DFT results

With r²SCAN, we obtain for BaPd2As2 (I4/mmm, No. 139) a bulk modulus of 82 GPa.
Calculations on TlInS2-III (P63/mmc) with HSE06+D3 yield a computed least direct gap of 1.99 eV, a computed band gap with spin-orbit coupling of 0.63 eV, a density of 6.93 g/cm³ and an energy above competing phases of -28 meV/atom. As measured, TlInS2 (C2/c) has a band gap of 2.2 eV (indirect). As measured, TlInS2 (monoclinic layered, C2/c) has a smallest direct gap of 2.28 eV (300 K, optical measurements).
With r2SCAN+rVV10, we obtain for FeNbSe3 (P21/m) a density of 5.83 g/cm³, an energy above competing phases of 37 meV/atom, a cohesive energy of 4.69 eV/atom and a states at Fermi level of 0.15 per eV per atom.
Calculations on arsenopyrite-type RuSbTe with r2SCAN+rVV10 yield a volume of 22.2 Å³/atom.
With r²SCAN, we obtain for Ba2AsO3N (Pnma, No. 62) a formation energy of -2.07 eV/atom.
Calculations on Zr19C18O (R-3, No. 148) with r²SCAN yield a formation energy of -1.13 eV/atom.
Calculations on Hf2Cr2C3 (C2/m, No. 12) with PBEsol yield a volume of 11.3 Å³/atom.
Calculations on KZnAs (P63/mmc, No. 194) with an optimally tuned hybrid (PBE-based) yield a tuned share of exact exchange at short range of 29.4 % and a spread of the Wannier function that it's tuned on of 3.72 Å².
Calculations on Ag24AsP7Se32 (Cm, No. 8) with r2SCANh yield a computed band gap with spin-orbit coupling of 1.34 eV, a density of 5.71 g/cm³ and an energy above competing phases of 0 meV/atom.
Calculations on MgZn2S3 (Cc, No. 9) with r²SCAN yield a density of 3.38 g/cm³, an energy above competing phases of 20 meV/atom and a cohesive energy of 3.45 eV/atom.
With the RPA on parting layers (on PBEsol's orbitals, with r2SCAN+rVV10's spacing and relaxation), we obtain for Sb2TeSe2 (R3m, No. 160) an exfoliation energy by the RPA of 21.3 meV/Å².
With r²SCAN, we obtain for Y6Bi17IrO36 (P1, No. 1) a shear modulus of 26 GPa and a Young's modulus of 66 GPa.